First-principles data

Compound, Space group, Case, Functional, Remark, Result, experimental value
Y2Rh2Zn, C2/c, "(010) surface, 10.6 Å film", r2SCAN+SOC, doubtful: it includes the strain energy of another functional's geometry, surface energy γ 1.48 J/m^2, -
ZrPtGa₂, Pnma, "(001) surface, 9.8 Å thick layer", vdW-DF3-opt2, -, average DOS within approximately ±0.2 eV of the Fermi level 0.593 states/eV per atom, -
Ti₂Si, I4/mcm, "(100) surface, 6.1 Å thick layer", HSE06, -, calculated band-gap energy 0.00 eV, -
BaNb₂O₆ (barium metaniobate), Pbam, "Pb substitutional on Nb, doped with 12.5% lead", HSE06, "doubtful: a missing or small moment may come from starting with too little spin, or none", calculated largest Eg near the Fermi energy 3.958 eV; calculated occupied-unoccupied gap 0.000 eV, "undoped BaNb2O6 (C2221): band gap 3.84 eV (powder, diffuse reflectance)"
Zr₂AlN, R-3m, "(11-20) surface, 9.6 Å thick layer", optB88-vdW, -, workfunction 2.88 eV, -
Mg₂CuAs₂O₈, P-1, "neutral interstitial F, 26 atoms/cell", HSE06, -, calculated occupied-unoccupied gap 2.350 eV; net spin magnetic moment per cell 1 Bohr magnetons; highest spin moment of any atom 0.773 Bohr magnetons, -
Sb2SSe2, R3m, "sheet, 2 layers", HSE06+D3, doubtful, EA 5.40 eV, -
FeNiB, Pmma, "neutral B vacancy (next to 3 Fe and 6 Ni), 36-atom cell", GGA-PBEsol, -, average DOS within approximately ±0.4 eV of the Fermi level 0.866 states/eV per atom; spin polarization near EF -45.04 %; net spin magnetic moment per cell 26.92 Bohr magnetons; highest spin moment of any atom 2.170 Bohr magnetons, -
ordered Ba₀.₅Sr₀.₅Rh₃Zn₂, P6/mmm, -, BEEF-vdW, -, mean atomic volume 18.7 Å³ per atom, -
Ca2PtPd3Si4, C222, "Al substituting for Si (site 3 of 3), 1 in 12", r²SCAN, -, substitutional energy 0.05 eV, -
In₄NAs₃, P-4m2, "C substitutional on N, 1-in-4 replacement", r²SCAN, -, substitutional energy 2.13 eV, -
ordered HfSiTe₀.₅S₀.₅, P4mm, -, GGA-PBEsol, -, ρ_calc 8.512 g/cm3; average distance from each atom to its closest neighbor 2.652 Å; mean bond length at the S site for 5-fold coordination 2.811 Å; mean bond length at the Te site for 5-fold coordination 2.948 Å, -
rhombohedral LaCuO₃, -, "Sb substitutional on Cu, 1-in-8 replacement", HSE06, doubtful: it includes the strain energy of another functional's geometry, substitutional energy -4.98 eV, -
ordered In₀.₅Al₀.₅As, P3m1, "(11-20) surface, 12.4 Å thick layer", r²SCAN, -, calculated band-gap energy 1.46 eV, -
IrNiCu₂, P4mm, "(110) surface, 7.4 Å thick layer", MGGAC, -, workfunction 4.96 eV, -
Cs₂TlCl₅, I4mm, -, HISS+SOC, -, calculated Eg (direct) 4.160 eV, -
HfMoN₂, P-6m2, "(11-20) surface, 8.8 Å thick layer", r²SCAN, -, surface energy γ 2.34 J/m^2, -
Sn₃PO₄F₃, P1, -, r2SCAN+rVV10, -, calculated largest Eg near the Fermi energy 4.126 eV; calculated occupied-unoccupied gap 4.126 eV, "Sn3PO4F3 (R3): band gap 4.31 eV (powder, 295 K, diffuse reflectance)"
Ba₂Au₄Sn₃Sb, C222, -, GGA-PBEsol, -, lattice constant a 6.790 Å; lattice constant b 6.815 Å; c-axis length 11.12 Å, -
Ti₂Co₂Cu, P4/mbm, -, LDA, -, mean atomic volume 12.3 Å³ per atom, -
MgLa₃Al₂, P-3m1, "(11-20) surface, 8.0 Å thick layer", r2SCAN+D4, -, workfunction 3.26 eV, -
IrGaS, Pmn21, "neutral S-on-Ir antisite, 24-atom cell", LDA, -, calculated largest Eg near the Fermi energy 0.233 eV; calculated occupied-unoccupied gap 0.000 eV, -
double perovskite Ca₂FeOsO₆, -, -, PBEsol+U, -, magnetization M 0.71 Bohr magnetons per atom, -
Zr₃Co₂Zn, P4/mmm, "neutral interstitial N, 24-atom cell, μi = μi(pure element)", r2SCAN+rVV10, -, defect formation energy -3.19 eV, -